| compound | symmetry | case | method | remark | result | experiment |
|---|---|---|---|---|---|---|
| Al₂CuAsS₂ | No. 119 | cell parameters taken from CuAl₂AsSe₂ | DFT-r2SCAN | - | lowest zone-center optical phonon frequency (negative if imaginary) 67.82 cm⁻¹ | - |
| m-hafnium dioxide | - | +3% strain applied along the [001] axis | DFT (LDA) | - | theoretical smallest direct gap 4.065 eV | unstrained HfO2 (monoclinic, P21/c): smallest direct gap 5.61 eV (powder, 300 K, diffuse reflectance) |
| Ga₂In₅As₇ | No. 119 | - | DFT-HSE06 | - | theoretical bandgap 0.5 eV | - |
| RbKTe | No. 216 | - | PET-OMAD-S (machine-learned potential) | - | E_form -1.0 eV/atom | - |
| Fe3InAl2 | P4/mmm | - | PET-OMat-S (machine-learned potential) | - | E_form -0.1 eV/atom | - |
| CuZrGe | No. 129 | - | DFT-r2SCAN | - | theoretical bandgap 0.0 eV | - |
| Ca₄P₂ClBr | No. 10 | - | GAM | - | volume per atom 27 Å^3/atom | - |
| SnAlTe₃ | No. 162 | - | DFT (LDA) | - | E_form -0.2 eV/atom | - |
| BiCaNa | No. 216 | - | DFT (LDA) | - | theoretical bandgap 1.2 eV | - |
| In₂NiAgAu₂ | No. 115 | - | DFT-r2SCAN | without LO-TO splitting | highest-frequency Γ mode without LO–TO splitting 172 cm⁻¹ | - |
| SnSi4C5 | P3m1 | - | DFT-r2SCAN | - | electron effective mass m* 0.36 m₀ | - |
| Al₂Cd₂O₅ | No. 160 | - | DFT-r2SCAN | without LO-TO splitting | highest-frequency Γ mode without LO–TO splitting 704 cm⁻¹ | - |
| InLuY₂O | No. 123 | P = 15 GPa | DFT-r2SCAN | - | a-axis length 4.575 Å; c 4.446 Å; calculated density 8.630 g/cm3; ⟨dNN⟩ 2.442 Å; average distance from the In site to its 12 nearest neighbors 3.205 Å | - |
| PtLa₂Si₂Ge | No. 25 | - | MGGAC | - | DOS near EF (about ±0.4 eV) 0.439 states/eV per atom | - |
| zinc gallium telluride | No. 111 | - | DFT-PBEsol | without LO-TO splitting | highest-frequency Γ mode without LO–TO splitting 226 cm⁻¹ | - |
| CaCd2ZnSe4 | R3m | - | rMGGAC | - | directionally averaged hole effective mass (harmonic mean) 0.631 m₀ | - |
| PdAuCa₂ | No. 123 | - | DFT-PBEsol | - | elastic stiffness coefficient c13 45.95 GPa; elastic stiffness coefficient c33 91.34 GPa; elastic stiffness coefficient c44 30.51 GPa; polarization-averaged intraband plasma energy 5.538 eV; intraband plasma energy for polarisation parallel to the basal plane 5.491 eV; c-axis Drude plasma frequency 5.632 eV | - |
| Pb₂ZnBeP₂As₂ | No. 1 | - | DFT-PBEsol | - | volume per atom 23 Å^3/atom | - |
| MoHf₂ | No. 63 | - | DFT-r2SCAN | - | volume per atom 20 Å^3/atom | - |
| Pb₆STe₅ | No. 164 | - | MACE-MPA-0 (machine-learned potential) | - | elastic stiffness coefficient c44 30.47 GPa; Poisson's ratio (Hill) 0.275; longitudinal sound speed in the polycrystalline material 2.929 km/s; shear sound speed (polycrystalline) 1.631 km/s; Debye temperature from elastic constants 166.9 K | - |
| Zn₂Cd₃STe₄ | No. 8 | under biaxial strain of -2.4% in the (010) plane | DFT-HSE06 | - | theoretical bandgap 1.7 eV | - |
| Mn₃BeSe₄ | No. 8 | - | HSEsol | - | volume per atom 23 Å^3/atom | - |
| CdIr₇ | No. 225 | - | DFT-HSE06 | - | volume per atom 14 Å^3/atom | - |
| Be4TeSe3 | Amm2 | - | r2SCAN+D3(BJ) | - | maximum zone-centre vibrational frequency of the computational cell 573.1 cm⁻¹; alloy formation enthalpy from the P42/mnm parent compounds BeSe and BeTe 30.64 meV atom⁻¹ | - |